Calculated properties

RhMn₂Ti (P4/mmm)
functional: r2SCAN
V/N: 14.5 A^3/atom

CdTe (Pnnm)
functional: r2SCAN+rVV10
V/N: 34.0 A^3/atom
expt.: CdTe (F-43m): volume 34.01 Å³/atom (diffraction)

Ta₂ON₂ (P31m)
functional: r2SCAN
V/N: 11.4 A^3/atom

WAl₂O₆ (P3̄1m)
functional: r2SCAN+U
V/N: 9.3 A^3/atom